Calculated properties

| compound | space group | system | lab value | theory | remark | result |
|---|---|---|---|---|---|---|
| S | R-3m | - | - | rVV10 | - | N(E) within ~0.2 eV of EF 1.140 states/eV per atom; avg. Fermi velocity vF 3.341 10⁵ m/s |
| Sc3Pd2Ag | P4/mmm | - | - | r2SCAN meta-GGA | - | N(E) within ~0.2 eV of EF 0.660 states/eV per atom |
| TaN | P6₃/mmc | - | - | r2SCAN meta-GGA | - | N(E) within ~0.2 eV of EF 0.439 states/eV per atom |
| Ba2Pd6GaAs | R-3m | -1% uniaxial strain along [0001] | - | r2SCAN+rVV10 | doubtful: the average over energy may be far from the value at the Fermi level itself, and can even change the other way | N(E) within ~0.2 eV of EF 0.284 states/eV per atom |
| Ti₅Ir | C2/m | - | - | r2SCAN meta-GGA | - | N(E) within ~0.2 eV of EF 1.342 states/eV per atom; Voigt–Reuss–Hill shear modulus 65.73 GPa; Young's modulus E in the Hill approximation 170.8 GPa; VRH Poisson's ratio 0.299; longitudinal acoustic velocity (polycrystalline average) 5.576 km/s; transverse sound velocity vt of the polycrystalline aggregate 2.986 km/s |
| AlB2-type CrB₂ | P6/mmm | (0001) biaxial strain, ε∥ = +2%, ε⊥ = 0 | unstrained CrB2 (hexagonal C32 (AlB2-type), P6/mmm): ordered moment = 0.5 μB (single crystal, for Cr, neutron scattering) | HSE06 hybrid DFT | - | N(E) within ~0.2 eV of EF 0.179 states/eV per atom; DOS spin polarization near EF 4.79 %; maximum spin magnetic moment on a single atom 2.535 Bohr magnetons |
| Ti₅Nb | P6/mmm | - | - | HSE06 hybrid DFT | - | N(E) within ~0.2 eV of EF 0.632 states/eV per atom |
| orthorhombic CrB | - | +4.5% shear deformation between [001] and [010] | - | DFT-LDA | - | N(E) within ~0.2 eV of EF 0.648 states/eV per atom; avg. Fermi velocity vF 3.499 10⁵ m/s; elastic strain energy 12.46 meV atom⁻¹; shearing stress 11.09 GPa |
| Ru₂Al₃ | I4/mmm | uniaxial ε_[100] = +1.5%, ε⊥ = 0 | - | DFT (PBEsol) | doubtful: the average over energy may be far from the value at the Fermi level itself, and can even change the other way | N(E) within ~0.2 eV of EF 0.264 states/eV per atom |
| La₂Ni₄ZnGa₃ | P-4m2 | - | - | TPSS | - | N(E) within ~0.2 eV of EF 0.792 states/eV per atom |
| FeIr4AgGa2 | P4/mmm | - | - | SCAN+rVV10 | - | N(E) within ~0.2 eV of EF 0.460 states/eV per atom; DOS spin polarization near EF -1.08 %; maximum spin magnetic moment on a single atom 3.362 Bohr magnetons |
| BaRhCoSnSi | Imm2 | - | - | DFT-LDA | - | N(E) within ~0.2 eV of EF 0.389 states/eV per atom |
| V₂NbCo₃ | P4/mmm | - | - | r2SCAN meta-GGA | doubtful: it relaxed to a cell whose proportions differ from the given one's by over 8% | N(E) within ~0.2 eV of EF 0.531 states/eV per atom; DOS spin polarization near EF 54.00 %; Voigt–Reuss–Hill shear modulus 90.75 GPa; Young's modulus E in the Hill approximation 236.7 GPa; elastic tensor component C11 294.0 GPa; elastic tensor component C12 139.6 GPa |
| La₂Sb | I4/mmm | - | - | PBEsol+SOC | - | N(E) within ~0.2 eV of EF 1.405 states/eV per atom |
| Mo2N | I41/amd | +3.6% shear strain between [110] and [001] | - | rMGGAC | - | N(E) within ~0.2 eV of EF 0.659 states/eV per atom |
| BaLaMn₂S₅ | P4/mmm | 8 GPa | - | WC | - | N(E) within ~0.2 eV of EF 0.371 states/eV per atom; DOS spin polarization near EF -17.92 %; maximum spin magnetic moment on a single atom 2.848 Bohr magnetons; E_MAE (easy axis > 0) -0.020 meV atom⁻¹; magneto-crystalline anisotropy energy (MAE) per volume (positive values favour an easy axis) -0.172 MJ/m³; local orbital moment on the most magnetic species 0.017 Bohr magnetons |
| RuPtP | F-43m | (110) plane strained biaxially by -0.5% | - | r2SCAN meta-GGA | - | N(E) within ~0.2 eV of EF 0.327 states/eV per atom; avg. Fermi velocity vF 8.872 10⁵ m/s; elastic strain energy 0.850 meV atom⁻¹; average in-plane stress (tensile positive) -1.871 GPa |
| HfPdP | P-62m | on the lattice of HfPdAs | - | DFT (PBEsol) | - | N(E) within ~0.2 eV of EF 0.559 states/eV per atom |
| Ag₂NiAl₃ | P3m1 | - | - | WC | doubtful | N(E) within ~0.2 eV of EF 0.361 states/eV per atom |
| Sr2Rh2Pt | Immm | - | - | vdW-DF3-opt2 | - | N(E) within ~0.2 eV of EF 0.767 states/eV per atom |
| tetragonal YC₂ | - | uniaxial strain ε = -2% along [110] | - | HSE06 hybrid DFT | - | N(E) within ~0.2 eV of EF 0.216 states/eV per atom; avg. Fermi velocity vF 10.62 10⁵ m/s; elastic strain energy 4.035 meV atom⁻¹; σ_uniaxial (tensile > 0) -4.845 GPa |
| LaNiRuGe₂ | I-4m2 | - | - | HSE12 | - | N(E) within ~0.2 eV of EF 0.254 states/eV per atom |
| TaRu₂Al₅ | I4/mmm | - | - | HISS | - | N(E) within ~0.2 eV of EF 0.473 states/eV per atom |
| MoCu₅ | P-62m | - | - | PBEsol+SOC | - | N(E) within ~0.2 eV of EF 0.532 states/eV per atom |